Benchmark for sanguite (KCuCl3) (P21/c)

Volume
- calculated, r2SCAN+U: 24.15 Å³/atom
- calculated, r2SCAN+U+rVV10: 24.28 Å³/atom
- calculated, r2SCAN: 24.25 Å³/atom
- calculated, r2SCAN+rVV10: 23.17 Å³/atom
- experiment: 24.06 Å³/atom (diffraction)

Density
- calculated, r2SCAN+U: 2.87 g/cm³
- calculated, r2SCAN+rVV10: 2.85 g/cm³
- calculated, r2SCAN: 2.86 g/cm³
- calculated, r2SCAN+U+rVV10: 2.86 g/cm³
- experiment: 2.86 g/cm³ (monoclinic)

Formation energy
- calculated, r2SCAN+U+rVV10: -1.35 eV/atom
- calculated, r2SCAN+rVV10: -1.425 eV/atom
- calculated, r2SCAN+U: -1.361 eV/atom
- calculated, r2SCAN: -1.369 eV/atom
- experiment: -667 kJ/mol, or -1.38 eV/atom (formation enthalpy, single crystal, 298.15 K)